We ran PBEsol on the neutral Ag vacancy (next to 1 Bi, 3 In and 10 Li) in Li₄Ag₂InBi (#160) (calculated in a cell of 32 atoms) and found that its density of electronic states g(E) within roughly 0.4 eV on either side of the Fermi level is 0.270 states/eV per atom.
We ran PBEsol+D3(BJ) on the (101̄0) surface plane of hexagonal cadmium selenide (14.9-Å-thick slab) and found that its VBM depth below vacuum is 5.68 eV. Measurements on CdSe (P63mc) find an ionisation energy of 6.62 eV (photoemission).
When a Si substitutional on Sb in rocksalt tin antimonide (#225) (1/16 substitution) is calculated with PBEsol, the density of electronic states g(E) within roughly 0.4 eV on either side of the Fermi level is 0.479 states/eV per atom.
When Ge₃SiO₈ (#10) is calculated with r2SCAN, the unit cell dimension a is 4.353 Å, the b lattice parameter is 2.827 Å, the lattice parameter c is 8.728 Å and the interaxial angle β in the conventional cell is 90.36 deg.